Formula	Symmetry	Theory	Remark	Formation energy [eV per atom]	lab value
NbGe2Sb	R3m, no. 160	PBE	-	0.14	-
Ni3Ir2RuSi3	Amm2, no. 38	RPBE	doubtful: it includes the strain energy of another functional's geometry	-0.46	-
Zn2CaNSb	Pmmm, no. 47	PET-OMAD-S (machine-learned potential)	-	-0.30	-
Nb3W4	C2/m, no. 12	MACE-MPA-0 (machine-learned potential)	-	-0.06	-
WZrS4	P-6m2, no. 187	PBE+D3(BJ)	-	-1.12	-
Sr2NaCBr	P4mm, no. 99	PET-OMAD-S (machine-learned potential)	-	-0.22	-
TiW3S6Se2	P3m1, no. 156	r²SCAN	doubtful: it includes the strain energy of another functional's geometry	-0.91	-
MgCu2-type Fe2Zr	-	revPBE	-	-0.30	formation enthalpy = -75 kJ/mol, or -0.2591 eV/atom (298.15 K, value recommended from a review of earlier thermodynamic measurements)
WSe3	P2_1/c, no. 14	PBEsol	-	-0.07	-
Cu2AgSb	P3m1, no. 156	PET-MAD-S 1.6 (machine-learned potential)	-	0.17	-
AlPtMo6	Pm-3, no. 200	PBE	doubtful: it includes the strain energy of another functional's geometry	-0.18	-
Zr2HfBa3O9	P4/mmm, no. 123	PBE	-	-3.35	-
ordered Sn0.25Si0.75C	Cm, no. 8	PBE	doubtful: it includes the strain energy of another functional's geometry	0.12	-
ordered W0.5Mo0.5Te2	P-6m2, no. 187	rev-vdW-DF2	-	-0.12	-
A15 GaV3	-	PBE	doubtful: it includes the strain energy of another functional's geometry	-0.17	-
AlLaO3	R3m, no. 160	vdW-DF	doubtful: it includes the strain energy of another functional's geometry	-2.65	AlLaO3 (perovskite, R-3c): formation enthalpy = -1801.6 kJ/mol (298 K)
B2NSb	R3m	PBEsol	-	0.69	-
BiPbPd	I4mm, no. 107	PBE+D3(BJ)	-	-0.22	-
GaLaB2O6	R3, no. 146	MACE-MPA-0+D3(BJ) (machine-learned potential)	-	-2.76	-
PbCaCd2O4	P4/mmm	PBEsol	-	-1.30	-
TaLa2LiO6	P2_1/c, no. 14	MACE-MPA-0 (machine-learned potential)	-	-3.30	-
AlBP2	R3m, no. 160	PBEsol+D3(BJ)	-	-0.18	-
wolframite-type TaScO4	P2/c, no. 13	PBE	-	-3.19	-
TiNbSiGe	Pmmm, no. 47	PBE	-	-0.37	-
ordered Ta0.4Nb0.6C	C2/m, no. 12	LDA	doubtful: it includes the strain energy of another functional's geometry	-0.69	-
Sn3Ge4Se4Te3	R3m	PBE	doubtful: it includes the strain energy of another functional's geometry	-0.22	-
TaMnC2	Amm2, no. 38	PET-OMat-S (machine-learned potential)	-	0.47	-
Ta3HfC4	Pm-3m, no. 221	MACE-MPA-0 (machine-learned potential)	-	-0.77	-
IrPtMnCo2Al5	Pm, no. 6	PET-OMat-S (machine-learned potential)	-	-0.67	-
Nb3Hf2N5	R-3m, no. 166	PBEsol	doubtful: it includes the strain energy of another functional's geometry	-1.71	-
VRhBa2O6	Fm-3m, no. 225	PBE+U	-	-2.47	-
Ag3SbO3	R3c, no. 161	PBE+D3	-	-0.50	-